- HfS2 (hafnium disulfide), 2D sheet: TPSS E_vac − E_VBM 6.5 eV
- rhombohedral Hf2Ta2NbC5 (R-3m): PET-OMAD-S (machine-learned potential) formation energy -0.8 eV/atom
- trigonal AuCuSn2 (P-3m1): PET-MAD-S 1.6 (machine-learned potential) atomic volume 21 Å³/atom
- Ti2ZrN3 (I4/mmm), Sn substituting for Ti, 1 in 10: r2SCAN electronic density of states near the Fermi level (within about 0.4 eV) 0.374 states/eV per atom
- CoB (Pnma), (100) surface, 10.2 Å film: SevenNet-0 (machine-learned potential) E_surf 2.5 J m-2
- MoCoAl2 (P4/mmm), Fe substituting for Mo, 1 in 8: PBE substitutional energy -0.3 eV
- trigonal barium disilicide (11-20) surface, slab thickness = 6.1 Å: PBEsol WF 3.3 eV
- rhombohedral GeBi2Se2Te2 (R3m): PET-OMat-S (machine-learned potential) (remark: doubtful: it includes the strain energy of another functional's geometry) formation energy -0.2 eV/atom
- Sr2In2GaPb (P3m1), neutral In vacancy (next to 3 Pb), 24-atom cell, from the pure elements: MACE-MPA-0 (machine-learned potential) formation energy E_f 0.4 eV
- trigonal PtSeTe (P3m1), 2D sheet, 1L nanosheet: PBE+D3(BJ) electronic density of states near the Fermi level (within about 0.2 eV) 0.307 states/eV per atom
- trigonal Ga5AlN4P2 (P3m1), neutral Al-on-P antisite (next to 4 Ga), periodic cell with 36 atoms: PBE mean radial shift ⟨Δr⟩ of the defect's first neighbours (negative if inward) 0.051 Å, maximum host-atom displacement Δr_max 0.202 Å
- rhombohedral CrZnTe2 (11-20) surface (R-3m), slab thickness = 5.9 Å: PBEsol (remark: not the ground state) mean nearest-neighbour distance 2.732 Å, film thickness (nucleus to nucleus) 3.867 Å, closest atom–atom distance 2.681 Å
- monoclinic GeSiO4 (P21): r2SCAN computed bandgap energy 5.2 eV
- orthorhombic Ni2GeSi (Pmc21): LDA electronic density of states near the Fermi level (within about 0.2 eV) 0.309 states/eV per atom
- tetragonal SiO2 (silica) (I-4): PBE formation energy -2.8 eV/atom [measured: SiO2 (low quartz (α-quartz), P3121): formation enthalpy = -910.9 kJ/mol (298 K)]
- trigonal SnSi4C5 (P3m1), Al-on-Sn substitution, 1 in every 7 substituted: PBE a-axis lattice constant 3.176 Å, lattice parameter c 13.12 Å, average bond length at the dopant site (4 nearest neighbors) 1.978 Å, change in average atomic volume -1.162 %
- Na2Li2InVO6 (Cm): GW (G₀W₀@PBEsol) computed bandgap energy 5.0 eV
- hexagonal BN (boron nitride) (P-6m2), 2D sheet, 4-layer slab: LDA (remark: doubtful) electron affinity χ 2.0 eV [measured: BN (cubic, F-43m): electron affinity = -0.3 eV]
- hexagonal WSeTe (P63mc), As-on-Se substitution, 1 in every 8 substituted: PBE+D3(BJ) substitutional energy 1.3 eV
- KCaCO3F (P-6m2), (11-20) surface, 5.2 Å film: HSE06 computed bandgap energy 5.4 eV
- hexagonal Nb3VN4 (11-20) surface (P-6m2), slab thickness = 4.4 Å: PBEsol E_surf 2.8 J m-2
- rhombohedral InAlO3 (R-3c): PBE computed bandgap energy 2.0 eV
- trigonal TiO2 (titanium dioxide) (P3221): PBEsol atomic volume 20 Å³/atom [measured: TiO2 (P42/mnm): volume = 10.41 Å³/atom (diffraction)]
- tetragonal Pb2SSe (100) surface (P4/nmm), slab thickness = 8.6 Å: TPSS electron affinity χ 3.2 eV
- tetragonal barium peroxide (I4/mmm), F-on-O substitution, 10% F substitution: PBEsol (remark: doubtful: the moment doesn't fit the electron count, so bands are partly filled on this k-mesh) net spin magnetic moment per cell 0.840 μB, max. atomic spin moment m_s 0.543 μB
- trigonal CdMg3S3Te (P3m1), neutral Cd-on-Mg antisite (next to 1 S and 3 Te), 32-atom supercell, referenced to the pure elements: PBEsol formation energy E_f 1.1 eV
- trigonal Hf3ZrS4Se4 (P3m1), 2D sheet, 2-layer slab: LDA (remark: doubtful) E_vac − E_VBM 5.9 eV
- orthorhombic MoNi3 (100) surface (Pmmn), slab thickness = 6.2 Å: LDA mean nearest-neighbour distance 2.436 Å, film thickness (nucleus to nucleus) 4.085 Å, closest atom–atom distance 2.418 Å
- TiFe, (110) film, about 12 Å thick, with Cr for the outermost Fe: LDA WF 5.0 eV
- BiSb3TeSe5, sheet: PBEsol E_vac − E_VBM 5.5 eV
- MgGeN2 (R-3m), (11-20) surface, 4.4 Å film: PBEsol E_surf 2.5 J m-2
- Hf3TiO8 (I-42m): PBEsol calculated density 9.237 g/cm3, mean nearest-neighbour distance 1.970 Å, a-axis lattice constant 4.985 Å, lattice parameter c 10.29 Å, Hf–neighbour distance averaged over the 4 closest atoms 2.078 Å, Ti–neighbour distance averaged over the 4 closest atoms 1.855 Å